At the SevenNet-l3i5 (machine-learned potential) level, cubic K₂SiF₆ shows a mean atomic volume of 15.6 Å^3/atom. Experimentally, it has a volume of 14.99 Å³/atom (diffraction).
At the revPBE level, hcp Al (space group P63/mmc) shows a mean atomic volume of 16.6 Å^3/atom. In experiments on Al (Fm-3m), the volume is 16.60 Å³/atom (diffraction).
At the MACE-MPA-0 (machine-learned potential) level, Cu₃In₂ScO₆ (space group #12) shows a mean atomic volume of 14.0 Å^3/atom.
At the DFT (PBE) level, cotunnite HfO₂ (space group #62) shows a mean atomic volume of 10.0 Å^3/atom. Experimentally, HfO2 (P21/c) has a volume of 11.53 Å³/atom (diffraction).
At the DFT (PBE) level, Sc3InN4 (space group P4/mmm) shows a mean atomic volume of 11.9 Å^3/atom.
At the DFT (PBEsol) level, GaInO₃ (space group #155) shows a mean atomic volume of 11.2 Å^3/atom. In the lab, GaInO3 (P63/mmc) shows a volume of 11.42 Å³/atom (diffraction).
At the LAK level, CaSr₂AsBr₃ (space group #123) shows a mean atomic volume of 33.9 Å^3/atom.
At the DFT (PBE) level, β-Si₃N₄ shows a mean atomic volume of 10.7 Å^3/atom. Experimentally, it has a volume of 10.40 Å³/atom (295 K, diffraction).
According to MACE-MPA-0 (machine-learned potential), PbIn (space group #119) has a mean atomic volume of 30.8 Å^3/atom.
According to DFT (PBEsol), ordered Mg₀.₅Zn₀.₅O (space group #160) has a mean atomic volume of 11.9 Å^3/atom.
At the DFT (PBE) level, TiZr₂C₃ (space group #71) shows a mean atomic volume of 12.1 Å^3/atom.
At the DFT (PBEsol) level, Sn₄Pt (space group #68) shows a mean atomic volume of 23.4 Å^3/atom. In experiments on Sn4Pt (Ccce), the volume is 23.39 Å³/atom (diffraction).